First-principles data

AgCo2 (space group I4/mmm) was studied in GGA-PBEsol (remark: without LO-TO splitting), where its top optical phonon equals 265 cm-1.
In experiments on the (110) surface of ZnSe (F-43m), the electron affinity is 4.12 eV ((110) face, photoemission ionisation energy minus band gap). Within GGA-PBE, the (110) surface of zinc-blende ZnSe (space group F-43m) (6.1 Å film) is found to have an electron affinity of 3.79 eV.
A Re substitutional on Mo (site 1 of 3) in ordered W0.25Mo0.75STe (space group P3m1) (1 out of 9) was studied in rVV10, where its substitution energy equals 1.46 eV.
ordered VAs0.5P0.5 (space group Amm2) was studied in GGA-PBEsol, where its density equals 6.217 g/cm³, its mean distance to the nearest neighbour equals 2.397 Å, its lattice constant a equals 6.373 Å, its lattice constant b equals 9.489 Å, its lattice constant c equals 5.506 Å and its mean distance from P to its 6 nearest neighbours equals 2.394 Å.
Experimentally, unstrained Zr2InC (MAX phase, P63/mmc) has a = 3.34, c = 14.91 Å. Within GGA-PBEsol, Zr2InC (space group P63/mmc) (under -3% of biaxial strain in the (0001) plane (on the ordered crystal's own axes)) is found to have a lattice constant a of 3.225 Å and a lattice constant c of 15.19 Å.
Within MACE-MPA-0 (machine-learned potential), a Br substitutional on S in a sheet of gallium(II) sulfide (1 out of 18) is found to have a substitution energy of 0.34 eV.
Within r²SCAN, a neutral F vacancy in Na3PaF8 (space group I4/mmm) (24-atom cell, from the pure elements) (remark: doubtful: it includes the strain energy of another functional's geometry) is found to have a defect formation energy of 4.62 eV.
Within GGA-PBE, the (1 0 0) surface of ordered Ga0.8Al0.2P0.4As0.6 (space group I-4m2) (d_slab = 3.9 Å) (remark: doubtful: it includes the strain energy of another functional's geometry) is found to have a surface energy of 0.50 J/m2.